Computed values

DFT-LDA gives the (001) surface plane of cubic niobium metal [Im-3m, no. 229] (film 9.8 angstroms in thickness) an electron work function of 3.91 eV. In experiments on it, the work function is 4.02 eV (bcc, single crystal, (001) face).

PET-OMAD-S (machine-learned potential) gives trigonal Ga1 In1 Sb2 [P3m1, no. 156] a volume of 31.5 Å3/atom.

r2SCAN+D3(BJ) gives PdPtSTe [R3m] a D(E) averaged from about 0.4 eV below to about 0.4 eV above EF of 0.512 states/eV per atom.

GGA-PBE gives cubic Bi1 N2 Sb1 Sr6 [Fm-3m, no. 225] a polycrystalline transverse sound velocity of 2.703 km s⁻¹ and an elastic Debye temperature θD of 289.3 K.

r²SCAN predicts that the (0001) surface plane of hcp elemental silver (film 9.6 angstroms in thickness) has an electron work function of 4.41 eV. In experiments on Ag (Fm-3m), the work function is 4.7 eV (mean of literature values).

LAK predicts that a neutral Si vacancy in tetragonal Ge1 Si1 Sn2 [P-4m2, no. 115] (32-atom simulation cell, with respect to the elemental phases) (remark: doubtful: it includes the strain energy of another functional's geometry) has an E_form of 1.47 eV.

GGA-PBEsol gives Pt substituting for Co in CoP3 [Im-3] (1 in 8) (remark: doubtful) a D(E) averaged from about 0.4 eV below to about 0.4 eV above EF of 0.168 states/eV per atom.

SevenNet-0 (machine-learned potential) predicts that the (100) surface plane of orthorhombic C2 K1 La1 O6 [Pmn21, no. 31] (film 7.7 angstroms in thickness) has an E_surf of 0.64 J/m2.

GGA-PBEsol gives the (111) surface of Cu2O [Pn-3m] (5.0 Å film) an E_vac − E_VBM of 5.32 eV. As measured, the (111) surface of Cu2O (Pn-3m) has an ionisation energy of 5.78 eV ((111) face, 90 K, 6 eV laser photoemission).

PBE+D3(BJ) predicts that a sheet of Sb2SeTe2 [R-3m] (3 layers) (remark: doubtful) has an electron affinity (EA) of 4.16 eV.

GGA-PBE gives Sb at the Sn position in trigonal Ge3 Sn1 [P3m1, no. 156] (25% Sb doping) (remark: doubtful) a D(E) averaged from about 0.4 eV below to about 0.4 eV above EF of 0.231 states/eV per atom.

PET-OMat-S (machine-learned potential) gives PbCdSnTeSe2 [Cm] a polycrystalline transverse sound velocity of 1.059 km s⁻¹ and an elastic Debye temperature θD of 113.6 K.

MACE-MPA-0 (machine-learned potential) predicts that CaPd2As2 [I4/mmm] has a volume of 19.4 Å3/atom.

r²SCAN predicts that orthorhombic Cu1 Na2 O2 [Immm, no. 71] has a theoretical energy band gap of 0.64 eV.

r2SCAN+D3(BJ) gives a 2D form of hexagonal Ge3 O9 Sb2 [P63/m, no. 176] (1-layer) a formation energy per atom of -1.57 eV per atom.

PBEsol+D3 gives tetragonal Si1 Sn1 [I-4m2, no. 119] a D(E) averaged from about 0.4 eV below to about 0.4 eV above EF of 0.141 states/eV per atom.

HSE gives the (11-20) surface plane of CuPt-ordered GaInAs2 (film 8.3 angstroms in thickness) a theoretical energy band gap of 1.70 eV. In experiments on Ga0.5In0.5As (alloy), the band gap is 0.8 eV (polycrystal, 100 K, direct, n = 5e16 to 2.5e18 cm-3, photoconductivity).

HSE06@PBE gives a neutral S vacancy in a sheet of S1 Se1 Sn1 (36-atom supercell) (remark: doubtful) an E_vac − E_VBM of 5.94 eV.

revTPSS predicts that trigonal Pt1 Se1 Te1 [P3m1, no. 156] has a theoretical energy band gap of 0.00 eV.

GGA-PBEsol gives the (11-20) surface of InGaAlP3 [P3m1] (5.9 Å film) a theoretical minimum vertical band gap of 0.648 eV.

DFT-LDA gives a sheet of TiS2 [P63/mmc] (1 layer) an E_vac − E_VBM of 6.82 eV.

r2SCAN+D3(BJ) predicts that a 2D form of orthorhombic silver(I) nitrite [Imm2, no. 44] (3-layer) has an energy of cleavage of 0.63 J/m2.

r²SCAN gives hexagonal close-packed nickel a total magnetic moment per atom of 0.72 μ_B/atom. In the lab, Ni (fcc, Fm-3m) shows a saturation moment per atom of 0.6 μB.

GGA-PBEsol gives the (10-10) surface plane of hexagonal lutetium monosulfide [P63/mmc, no. 194] (film 18.8 angstroms in thickness) an electron work function of 3.72 eV.

r²SCAN gives NaCl-type lithium bromide a volume of 20.6 Å3/atom. Experimentally, it has a volume of 20.81 Å³/atom (diffraction).

HSE06@PBE gives rhombohedral caesium hexafluorobismuthate [R-3, no. 148] a theoretical minimum vertical band gap of 5.067 eV.

r²SCAN predicts that rock salt zirconium monocarbide [Fm-3m, no. 225] has a formation energy per atom of -1.07 eV per atom. As measured, it has a formation enthalpy of -45 kcal/mol (298 K).

GGA-PBE predicts that trigonal Al1 Ga3 N6 Sc2 [P3m1, no. 156] (remark: doubtful: it includes the strain energy of another functional's geometry) has a formation energy per atom of -0.79 eV per atom.

PET-OMat-S (machine-learned potential) gives the (100) surface plane of monoclinic Fe1 Ni1 Si2 [P21, no. 4] (film 4.5 angstroms in thickness) an E_surf of 1.55 J/m2.

r²SCAN predicts that a neutral O vacancy (next to 1 V) in orthorhombic Hf1 O4 V1 [Pmn21, no. 31] (24-atom simulation cell, with respect to the elemental phases) (remark: doubtful: a label or description may not fit the structure that was computed) has an E_form of 4.25 eV.

HSE06@PBE gives the (10-10) surface of wurtzite AlN [P63mc] (8.1 Å film) a theoretical minimum vertical band gap of 3.918 eV. Experimentally, bulk AlN (wurtzite, P63mc) has a band gap of 6.2 eV (300 K, direct).

r²SCAN predicts that Br at the Te position in trigonal Be1 Cd1 Se1 Te1 [P3m1, no. 156] (1/9 substitution) (remark: doubtful: it includes the strain energy of another functional's geometry) has a substitution energy E_sub of 1.14 eV.